Simulation summary

Crystal; Space group; System; Theory; Result; experimental value
Pd2BaP4; #139; -; r2SCAN; "theoretical density 5.636 g cm⁻³; ⟨d_NN⟩ 2.418 Å; lattice parameter along the a axis 6.845 Å; length of lattice vector c 5.963 Å; average distance from the Pd site to its 4 nearest neighbors 2.392 Å"; a = 6.831, c = 5.936 Å (single crystal, single-crystal X-ray diffraction)
Zn2Ca2SeTe3; #8; -; r2SCAN; "theoretical density 4.668 g cm⁻³; ⟨d_NN⟩ 2.636 Å; lattice parameter along the a axis 15.65 Å; unit-cell parameter b 4.289 Å; length of lattice vector c 7.232 Å; ∠(a, c) of the conventional cell 99.66 °"; -
SnSi3Ge2N8; #6; -; r2SCAN; "theoretical density 4.561 g cm⁻³; ⟨d_NN⟩ 1.772 Å; lattice parameter along the a axis 7.869 Å; unit-cell parameter b 3.046 Å; length of lattice vector c 7.974 Å; ∠(a, c) of the conventional cell 118.7 °"; -
ZnRhLaGe2; #119; -; r2SCAN; "theoretical density 7.930 g cm⁻³; ⟨d_NN⟩ 2.662 Å; lattice parameter along the a axis 4.207 Å; length of lattice vector c 10.71 Å; average distance from the Rh site to its 4 nearest neighbors 2.516 Å"; -
AlGaPd2Ag4; #187; -; r2SCAN; "theoretical density 8.929 g cm⁻³; ⟨d_NN⟩ 2.661 Å; lattice parameter along the a axis 4.322 Å; length of lattice vector c 8.518 Å; average distance from the Ag site to its 11 nearest neighbors 2.866 Å"; -
W2HfO8; #12; -; rVV10; "theoretical density 6.348 g cm⁻³; ⟨d_NN⟩ 1.815 Å; ∠(a, c) of the conventional cell 90.57 °; average distance from the Hf site to its 6 nearest neighbors 2.082 Å"; -
Ir3Re; #194; -; r2SCAN; "theoretical density 22.23 g cm⁻³; ⟨d_NN⟩ 2.694 Å; lattice parameter along the a axis 5.490 Å; length of lattice vector c 4.366 Å; average distance from the Re site to its 12 nearest neighbors 2.720 Å"; -
CuBC4N4; #215; -4.5% [001] uniaxial strain; r2SCAN; "theoretical density 1.907 g cm⁻³; ⟨d_NN⟩ 1.273 Å; shortest B nearest-neighbour distance 1.582 Å; longest B bond length in the first coordination shell 1.582 Å; average lateral strain 2.054 %"; unstrained CuBC4N4 (P-43m): density = 1.94 g/cm³ (experimental density, not X-ray)